{"compound": "magnesium antimonide (Mg₃Sb₂)", "space_group": "P3̄m1", "system": "with the lattice vectors of Mg₃Bi₂", "method": "LDA", "bulk modulus [GPa]": 35, "lab value": "unstrained Mg3Sb2 (trigonal CaAl2Si2-type, P-3m1): bulk modulus = 38 GPa (300 K, equation of state fit to powder XRD)"}
{"compound": "Nb2 Ru5 Ta2 Ti1", "space_group": "P4/mmm", "method": "PET-MAD-S 1.6 (machine-learned potential)", "bulk modulus [GPa]": 180}